First-principles data

Formula	Space group	System	experimental value	Functional	Remark	Result
cubic SrSnO3	Pm-3m	Bi substituting for Sn, 1 in 8	-	PBE+D3(BJ)	doubtful: it includes the strain energy of another functional's geometry	energy of substitution 3.17 eV
MnP-type zirconium monotelluride	#62	(0 0 1) surface, 10.5 Å thick layer	-	DFT-PBE	-	average nearest-neighbor distance 2.880 Å; film thickness (nucleus to nucleus) 9.906 Å; min. internuclear distance 2.836 Å
FeB-type hafnium monosilicide	-	-	-	r2SCAN+D3(BJ)-ATM	-	density of states within about 0.4 eV of the Fermi energy 0.254 states/eV per atom
Ti5Pd3Si8	Pm	-	-	DFT-PBEsol	-	lattice constant a 6.333 Å; lattice constant b 3.722 Å; cell length c 9.816 Å; density 5.636 g cm⁻³; average nearest-neighbor distance 2.459 Å; conventional-cell β 94.09 °
CdHg2STe2	P3m1	(11-20) surface, 6.8 Å film	-	DFT-PBE	-	average nearest-neighbor distance 2.682 Å; film thickness (nucleus to nucleus) 5.153 Å; min. internuclear distance 2.513 Å
GaAlAs$_{2}$ (gallium aluminum arsenide)	#31	(1 1 0) surface, 10.8 Å thick layer	-	DFT-PBEsol	-	E$_{vac}$ − E$_{VBM}$ 4.95 eV
tungsten mononitride (WN)	#186	-	WN (δ, WC-type, P-6m2): formation enthalpy -24.5 kJ/mol (298 K)	DFT-PBEsol	-	ΔH$_{f}$ -0.25 eV atom⁻¹
CoNiSi2	Pmn21	(010) surface, 10.3 Å film	-	WC	-	density of states within about 0.2 eV of the Fermi energy 0.703 states/eV per atom
HfZrN	Cmmm	(100) surface, 15.0 Å film	-	DFT-PBEsol	-	computed energy band gap 0.00 eV
Ba$_{2}$Sn intermetallic	#62	(0 1 0) surface, 5.5 Å thick layer	-	PBE+D3(BJ)	doubtful: it includes the strain energy of another functional's geometry	γ$_{surf}$ 0.51 J m⁻²
AlN	-	(10-10) film, about 14 Å thick, with Ga for the outermost Al	-	DFT-PBE	-	computed energy band gap 2.44 eV
Y$_{3}$TaO$_{7}$ (yttrium tantalum oxide)	#63	-	Y3TaO7 (C2221): volume 13.17 Å³/atom (diffraction)	MACE-MPA-0 (machine-learned potential)	-	mean atomic volume 13.5 Å3/atom